Calculated properties

compound	symmetry	system	experimental value	theory	result
VNb2	I4/mmm	-	-	HISS	atomic volume 16 Å^3/atom
PtN2O2	R-3m	+3% biaxial strain in the (0001) plane	-	rev-vdW-DF2	min. optical phonon freq. at Γ (imag. as negative) 57.58 cm⁻¹
Zn4AsPN6	Cm	+2% biaxial strain in the (010) plane, other dimensions held	-	PET-OMAD-S (machine-learned potential)	strain energy per atom 10.69 meV atom⁻¹; avg. in-plane stress (+ = tension) 7.491 GPa
Ca2ZnRu2	C2/m	-	-	HSE06	calculated energy band gap 0.0 eV
ordered Ga0.2Al0.8Sb	I-4m2	-	-	PET-OMAD-S+D3(BJ) (machine-learned potential)	C44 38.92 GPa; Poisson's ratio from the Hill-averaged bulk and shear moduli 0.276; empirical Vickers hardness estimate 4.430 GPa; isotropic aggregate V_P 4.517 km/s; transverse sound velocity v_t of the polycrystalline aggregate 2.511 km/s; Debye temperature from elastic constants 274.0 K
Bi4O7	P-1	-	band gap = 1.89 eV (optical gap quoted from earlier work)	HSE06	calculated energy band gap 2.2 eV
CsRbCaH4	I4mm	+3% shear strain between [100] and [001]	-	PBE0	calculated smallest direct gap 4.948 eV
L12 CrPt3	Pm-3m	+1.5% biaxial strain in the (001) plane, other dimensions held	unstrained CrPt3 (Pm-3m): ordered moment = 2.22 μB (for Cr, 300 K, ordered alloy)	LAK	near-Fermi-level density of states (DOS, window half-width ≈ 0.2 eV) 1.382 states/eV per atom; spin polarisation near the Fermi level 47.91 %; largest on-site spin moment 3.322 μ_B; strain energy per atom 8.379 meV atom⁻¹; avg. in-plane stress (+ = tension) 5.682 GPa